DFT results

According to DFT-PBEsol, NbCuSn (P63/mmc) has an average volume per atom of 17 A^3/atom.

According to DFT (LDA), NbPd4 (I4/m) (ε_biax = -1% in the (001) plane) has a mean density of states in a window of roughly ±0.2 eV centred on E_F of 0.817 states/eV per atom.

At the DFT-r2SCAN level, CsRbS (R-3m) shows an average volume per atom of 42 A^3/atom.

According to DFT-HSE06, CaYIr2Ga (Imm2) has a ΔH_f of -0.8 eV atom⁻¹.

According to MACE-MPA-0+D3(BJ) (machine-learned potential), aluminum sulfide (Al2S3) (C2/m) has a lowest zone-center optical phonon frequency (negative if imaginary) of 67.77 cm⁻¹.

According to r2SCAN+D4, B4Se4ClF3 (Amm2) has a harmonic mean of the directional hole effective masses of 0.800 m_e and an energy of mixing ΔE_mix (reference states: BSeF and BSeCl, both in space group Amm2) of 3.658 meV/atom.

According to r2SCAN+SOC, YRuIrGa2 (I-4m2) has a mean density of states in a window of roughly ±0.2 eV centred on E_F of 0.352 states/eV per atom.

According to WC, Zn3STe2 (P-3m1) has a mean density of states in a window of roughly ±0.2 eV centred on E_F of 0.371 states/eV per atom.

At the r2SCAN+D3(BJ) level, NbSn3S8 (P-3m1) (at 2 GPa) (remark: without LO-TO splitting) shows a highest Γ-point phonon frequency of 350 cm⁻¹.

According to HISS, Mg2AgGaSe4 (I-42m) (shear strain of +2.25% between the [100] and [001] directions) has a computed bandgap of 2.9 eV.

At the CHGNet 0.3.0 (machine-learned potential) level, YGe3 (Cmcm) (uniaxial [010] strain of +1%) (remark: without LO-TO splitting) shows a highest Γ-point phonon frequency of 188 cm⁻¹.

At the rev-vdW-DF2 level, Nb4ZnAlC2 (P-6m2) shows a mean density of states in a window of roughly ±0.2 eV centred on E_F of 0.446 states/eV per atom.

At the DD-RSH-CAM level, Y2SiMoO8 (I-4) shows a computed bandgap of 5.1 eV.

At the PET-OMat-S (machine-learned potential) level, NbIrGa (P-62m) shows a K_0 of 198 GPa.

According to DFT-PBEsol, Ta3TiSi8 (C222) has an average volume per atom of 14 A^3/atom.

According to DFT-r2SCAN, Sr2PbO4 (Pbam) has a lowest zone-center optical phonon frequency (negative if imaginary) of 69.03 cm⁻¹, an orientation-averaged phonon thermal conductivity at 300 K of 6.733 W/(m·K) and an average lattice thermal conductivity of the isotopically pure crystal at 300 K of 6.747 W/(m·K).

At the DD-PBE0 level, Zn2TiSnO6 (R3) shows a computed bandgap of 4.7 eV.

At the DFT-PBEsol level, KNaN2Cl (C2/m) shows a K_0 of 23 GPa.

According to r2SCAN+D4, As4O2Se3S (P1) has an average electron effective mass of 0.20 m_e.

According to DFT-r2SCAN, half-Heusler ScAuSn (F-43m) (uniaxial [001] strain of -2%) has an average volume per atom of 22 A^3/atom. In the lab, unstrained ScAuSn (F-43m) shows a volume of 22.04 Å³/atom (diffraction).

At the r2SCAN+rVV10 level, SnGeBi2S5 (R3m) shows a lowest zone-center optical phonon frequency (negative if imaginary) of 24.84 cm⁻¹.

At the DFT-HSE06 level, MgZn8 (I4/mmm) shows a ΔH_f of 0.0 eV atom⁻¹.

At the DFT-HSE06 level, MnFe2ZnN (P4/mmm) shows a total magnetic moment per atom of 1.7 μ_B/atom.

At the PBEsol+D3(BJ) level, GaSeI (P21/m) (remark: doubtful: it relaxed to a cell whose proportions differ from the given one's by over 8%; without LO-TO splitting) shows a highest Γ-point phonon frequency of 292 cm⁻¹.

At the DFT-PBEsol level, yttrium niobate (YNbO4) (I41/amd) (remark: without LO-TO splitting) shows a highest Γ-point phonon frequency of 898 cm⁻¹. In experiments on YNbO4 (M fergusonite (monoclinic), C2/c), the highest zone-centre phonon is 815 cm⁻¹ (powder, Raman-active modes only, Raman spectroscopy).

According to mBJ, CaZn3O4 (R3m) has a harmonic mean of the directional hole effective masses of 1.492 m_e.

At the DFT-r2SCAN level, CsIrS2 (P63/mmc) shows a computed bandgap of 1.5 eV.

According to DFT-PBEsol, Zn3SSe2 (Imm2) has a lowest zone-center optical phonon frequency (negative if imaginary) of 67.63 cm⁻¹, an orientation-averaged phonon thermal conductivity at 300 K of 17.18 W/(m·K) and an average lattice thermal conductivity of the isotopically pure crystal at 300 K of 17.95 W/(m·K).

At the MACE-MPA-0 (machine-learned potential) level, AgIn3As2S2 (P-4m2) shows a lowest zone-center optical phonon frequency (negative if imaginary) of 43.34 cm⁻¹.

According to DFT-HSE06, Lu2Mn3NiGe4 (C222) has a mean density of states in a window of roughly ±0.2 eV centred on E_F of 0.311 states/eV per atom, a spin polarization near the Fermi level of -39.24 % and a largest on-site spin moment of 4.131 μB.

At the RS-DDH level, KSeO2H (P21/m) (in the KSeO2F lattice) shows a computed bandgap of 5.6 eV.

At the SevenNet-l3i5 (machine-learned potential) level, ZrAuGa (F-43m) shows a VRH shear modulus G of 24.02 GPa, a Young's modulus (Voigt–Reuss–Hill average) of 67.11 GPa, an elastic stiffness constant C11 of 141.0 GPa, an elastic stiffness constant C12 of 92.53 GPa, an elastic stiffness constant C44 of 23.87 GPa and a Poisson's ratio (Voigt–Reuss–Hill average) of 0.397.